Formula	Symmetry	System	Functional	Remark	Result	expt.
CoFe4Ga2(0001) surface	R-3m	11.6 Å film	LDA	-	density of states within about 0.2 eV of the Fermi level 0.897 states/eV per atom; spin polarisation near the Fermi level -10.90 %; largest spin moment on one atom 2.535 μB	-
BaPd6Si4	P-6m2	-	HISS	-	density of states within about 0.4 eV of the Fermi level 0.310 states/eV per atom	-
CrCu2GaO4	C2/m	Cd at the Cu position, 1 in 8	PBEsol	-	calculated widest gap near the Fermi level 0.633 eV; calculated gap between filled and empty levels 0.000 eV	CuGa0.5Cr0.5O2 (alloy, rhombohedral delafossite, R-3m): band gap 2.86 eV (film, 10 K, UV-Vis transmittance)
Al2InN3	Cc	neutral N vacancy (site 2 of 3), 36-atom cell	HSE06	-	calculated widest gap near the Fermi level 1.938 eV; calculated gap between filled and empty levels 0.720 eV; net spin moment of the cell 1 μB; largest spin moment on one atom 0.072 μB	-
Ag2Al3Sr	P6/mmm	Zn at the Ag position, 1 in 12	LDA	doubtful	density of states within about 0.4 eV of the Fermi level 0.278 states/eV per atom	-
Mo2Se8TiW	Cm	N at the Se position (site 4 of 8), 1 in 16	rVV10	doubtful: this method may have relaxed the cell to another structure than the given one	density of states within about 0.4 eV of the Fermi level 0.383 states/eV per atom	-
Co2SnZr2(100) surface	P4/mbm	3.5 Å film	HSEsol	-	calculated band gap 0.00 eV	-
Al2Ca2Se5	P-3m1	In at the Al position, 1 in 8	DD-r2SCANH	-	calculated widest gap near the Fermi level 2.117 eV; calculated gap between filled and empty levels 2.117 eV	-
AuPd3Zn4(110) surface	P4/mmm	10.2 Å film	BEEF-vdW	doubtful: it includes the strain energy of another functional's geometry	surface energy 1.04 J/m2	-
CoO6OsSr2(100) surface	I4/m	5.5 Å film	HSE06	doubtful: the cells may be in different spin or electronic states, so their differences needn't come from the stated change	magnetic moment 0.30 μB/atom	-
CoCu3Al5	I-4m2	-	PET-OMat-S (machine-learned potential)	-	bulk modulus 98 GPa	-
Zr3Ni2Si4	C2/m	(010) surface, 7.8 Å film	LDA	-	calculated band gap 0.00 eV	-